Computed values

Be3Se4Zn [#215], at 2.5 gigapascals / vdW-DF3-opt1 (remark: without LO-TO splitting) / highest Γ-point phonon frequency: 571 1/cm
AuBa2Pt [#38] / r2SCAN meta-GGA (remark: without LO-TO splitting) / highest Γ-point phonon frequency: 106 1/cm
Ni3W [#139] / PET-OMat-S (machine-learned potential) (remark: without LO-TO splitting) / highest Γ-point phonon frequency: 256 1/cm
CsRbTeZn [#216] / r2SCAN meta-GGA (remark: without LO-TO splitting) / highest Γ-point phonon frequency: 78 1/cm
C4Si2VW [#156] / r2SCAN meta-GGA (remark: without LO-TO splitting) / highest Γ-point phonon frequency: 833 1/cm
Cd4HgTe5 [#160], sheared by +3% between the [11-20] and [0001] axes / GGA-PBEsol (remark: without LO-TO splitting) / highest Γ-point phonon frequency: 157 1/cm
CoMnNiPt [#47], +0.75% isotropic strain within the (001) plane / MACE-MPA-0 (machine-learned potential) (remark: without LO-TO splitting) / highest Γ-point phonon frequency: 245 1/cm
CdCl3Fr [#221], sheared by +0.75% between the [110] and [001] axes / GGA-PBEsol (remark: without LO-TO splitting) / highest Γ-point phonon frequency: 228 1/cm
FHO [#19], at 4 gigapascals / HSE06+D3 (remark: without LO-TO splitting) / highest Γ-point phonon frequency: 3424 1/cm
CsCuS [#194] / GGA-PBEsol (remark: without LO-TO splitting) / highest Γ-point phonon frequency: 252 1/cm
FeLaO6Sr2 [#225], lattice parameters set to Ba2LaFeO6 values / GGA-PBEsol (remark: without LO-TO splitting) / highest Γ-point phonon frequency: 717 1/cm
NaCa2AsO [P4/mmm] / PET-OMAD-S+D3(BJ) (machine-learned potential) (remark: without LO-TO splitting) / highest Γ-point phonon frequency: 492 1/cm
Ti3Si [Pm-3n] / PET-OMat-S (machine-learned potential) (remark: without LO-TO splitting) / highest Γ-point phonon frequency: 308 1/cm
Al4GaN5 [#160], at 8 gigapascals / GGA-PBEsol (remark: without LO-TO splitting) / highest Γ-point phonon frequency: 873 1/cm
NaO8W2Y [#82], lattice parameters set to NaBiW2O8 values / HSE06 hybrid DFT (remark: without LO-TO splitting) / highest Γ-point phonon frequency: 941 1/cm
Cl4O2Rb2Ru [#139] / MACE-MPA-0 (machine-learned potential) (remark: without LO-TO splitting) / highest Γ-point phonon frequency: 892 1/cm
2H-NbSe2, +1.5% isotropic strain within the (0001) plane / DFT-LDA (remark: without LO-TO splitting) / highest Γ-point phonon frequency: 291 1/cm
BaSnSSe [Pmm2] / PET-MAD-S 1.6 (machine-learned potential) (remark: without LO-TO splitting) / highest Γ-point phonon frequency: 214 1/cm
Sr2SiO4 [I4/mmm] / vdW-DF3-opt2 (remark: without LO-TO splitting) / highest Γ-point phonon frequency: 612 1/cm
Ti3Pt4 [I4/mmm] / GGA-PBEsol (remark: without LO-TO splitting) / highest Γ-point phonon frequency: 271 1/cm
GaMg6Zn [#139] / GGA-PBEsol (remark: without LO-TO splitting) / highest Γ-point phonon frequency: 249 1/cm
GaN [P42/mnm] / r2SCAN meta-GGA (remark: without LO-TO splitting) / highest Γ-point phonon frequency: 750 1/cm [measured: GaN (F-43m): highest zone-centre phonon = 552 cm⁻¹]
MoNb2Ti [#216] / PET-OMat-S (machine-learned potential) (remark: without LO-TO splitting) / highest Γ-point phonon frequency: 234 1/cm
Mg2S3Se2Sn3 [#166] / PET-MAD-S 1.6 (machine-learned potential) (remark: without LO-TO splitting) / highest Γ-point phonon frequency: 298 1/cm
BaBiIn [#156] / PET-MAD-S 1.6 (machine-learned potential) (remark: without LO-TO splitting) / highest Γ-point phonon frequency: 117 1/cm
Mg3Pd6Sc2Zr [#71] / PET-OMAD-S (machine-learned potential) (remark: without LO-TO splitting) / highest Γ-point phonon frequency: 277 1/cm
La2MnFeO6 [R-3] / HSE06 hybrid DFT (remark: without LO-TO splitting) / highest Γ-point phonon frequency: 651 1/cm
wurtzite InSb, sheared by +5.4% between the [1-100] and [0001] axes / PET-OMat-S (machine-learned potential) (remark: without LO-TO splitting) / highest Γ-point phonon frequency: 164 1/cm [measured: unstrained InSb (F-43m): highest zone-centre phonon = 184.8 cm⁻¹]
CuInPd2 [#139] / GGA-PBEsol (remark: without LO-TO splitting) / highest Γ-point phonon frequency: 208 1/cm
In4AlAs5 [I-4m2] / GGA-PBEsol (remark: without LO-TO splitting) / highest Γ-point phonon frequency: 338 1/cm
Co2La2PbSi [#99] / r2SCAN meta-GGA (remark: without LO-TO splitting) / highest Γ-point phonon frequency: 266 1/cm
AlF6NaSr [#149] / optB88-vdW (remark: without LO-TO splitting) / highest Γ-point phonon frequency: 541 1/cm